Simulation summary

HSE06 predicts that RbSr₅Cr₈P₈ (P4/mmm) has a theoretical energy gap of 0.00 eV. HSE06 predicts that ZnIn2Se4 (Fd-3m) has a theoretical energy gap of 1.19 eV. In experiments on ZnIn2Se4 (phase not stated), the band gap is 1.82 eV (single crystal, photoelectric measurements). HSE06 predicts that Cu4CdZnGe2O8 (P2) has a theoretical energy gap of 1.88 eV. HSE06 gives MgV₂O₃ (Immm) a theoretical energy gap of 2.84 eV. HSE06 gives LiAg₃Mg₄Zn₄Al₄O₁₆ (C2/m) a theoretical energy gap of 3.10 eV. HSE06 predicts that CsTh₂I₅ (P1̄) has a theoretical energy gap of 0.64 eV. r2SCAN+U+rVV10 predicts that Cu₃PO₄ (Pmn2₁) has a theoretical energy gap of 0.90 eV. r2SCANh predicts that Sr₈Ag₇Cu(AsO₄)₈ (C2) has a theoretical energy gap of 2.00 eV. r²SCAN predicts that KHf₂Ta₃N₆ (P6̄m2) has a theoretical energy gap of 0.00 eV. r²SCAN predicts that Ni₃Ga₃Ge₂ (R3m) has a theoretical energy gap of 0.00 eV. HSE06 predicts that GaAl₂N₃ (Cmc2₁) has a theoretical energy gap of 4.78 eV. As measured, GaAl2N3 (alloy, P63mc) has a band gap of 4.87 eV (film, optical transmittance and reflectance). HSE06 gives KNaCaNbAs₃ (Pnma) a theoretical energy gap of 1.25 eV. HSE06 gives CaB₅C₂N₂H₃ (Cm) a theoretical energy gap of 3.03 eV. HSE06 gives Bi₂Te₃ (P3̄1c) a theoretical energy gap of 1.13 eV. Experimentally, Bi2Te3 (rhombohedral) has a band gap of 0.15 eV (approximate). r2SCANh gives In13Ga14Sn2P27 (R3) a theoretical energy gap of 1.42 eV. HSE06 gives KGaTa4Te4 (Immm) a theoretical energy gap of 0.00 eV. r²SCAN predicts that CaY8MgSi6O26 (P3) has a theoretical energy gap of 5.36 eV. HSE06 gives Sr3GeO5 (P4/ncc) a theoretical energy gap of 4.63 eV. r2SCANh gives W₈Sb₁₆O₄₇S (P1) a theoretical energy gap of 2.17 eV. HSE06 gives CsSi₃BP₄ (P1) a theoretical energy gap of 2.14 eV. HSE06 predicts that Zn₆SiCl₁₆ (I4̄3m) has a theoretical energy gap of 5.93 eV. r2SCANh predicts that MgUHf₂₂O₂₄N₁₆ (P1) has a theoretical energy gap of 2.66 eV. GW (G₀W₀@r2SCAN) predicts that Cs3Li2MgPSeS (P4/nmm) (start: r²SCAN) has a theoretical energy gap of 2.68 eV. HSE06 predicts that Rb2CaZn2Si2H10 (P-1) has a theoretical energy gap of 3.69 eV. r2SCAN+rVV10 predicts that W₇Se₂₂ (P1) has a theoretical energy gap of 1.34 eV. HSE06 predicts that Ba10Zr4TiS20 (I4/m) has a theoretical energy gap of 1.20 eV. HSE06 predicts that Na2Hg2CdS4 (Pbcn) has a theoretical energy gap of 2.63 eV. HSE06 predicts that ZnBeSiO₄ (R3) has a theoretical energy gap of 6.10 eV. GW (G₀W₀@HSE06) predicts that ordered Mg₀.₂Cd₀.₈O (I4/mmm) (start: HSE06) has a theoretical energy gap of 1.71 eV. HSE06 gives CsZr2As3 (P-3m1) a theoretical energy gap of 0.00 eV. HSE06 gives ordered BeSe₀.₇₅S₀.₂₅ (P4̄3m) a theoretical energy gap of 3.43 eV. HSE06+D3 predicts that Cu₃PSe₄ (I4̄2m) has a theoretical energy gap of 1.32 eV. As measured, Cu3PSe4 (Pmn21) has a band gap of 1.35 eV (optical band gap).